WHfC2 (P6_3/mmc, No. 194) was studied in r2SCAN, where its atomic volume equals 11.2 Å³/atom.
Within HSE06, Na2HgSiS4 (I-4) is found to have a calculated minimum direct band gap of 3.52 eV.
BiAs (R3m) was studied in r2SCAN+D4, where its volumetric mass density equals 8.41 g cm⁻³, its energy relative to the most stable decomposition products equals -44 meV per atom and its DOS(EF) equals 0.02 per eV per atom.
Within HSE06, SnGa2ZnAs4 (I-42m, No. 121) is found to have a calculated minimum direct band gap of 0.91 eV, a volumetric mass density of 5.35 g cm⁻³ and an energy relative to the most stable decomposition products of 6 meV per atom.
ZrLu2N3(001) surface (I4/mmm, No. 139) was studied in r2SCAN, where its E_surf equals 1.36 J/m².
Na2SbAsSe4 (P1, No. 1) was studied in r2SCAN+rVV10, where its magnetization M equals 0.00 Bohr magnetons per atom.
When GaO2H (Pnma) is measured, the formation enthalpy is -705.1 kJ/mol (powder, from solubility measurements and heat-capacity entropy). alpha-GaO2H was studied in r2SCAN, where its E_form equals -1.71 eV/atom.
Within r2SCAN, Cu2LiS2(102) surface (I-42d, No. 122) is found to have a work function φ of 4.99 eV.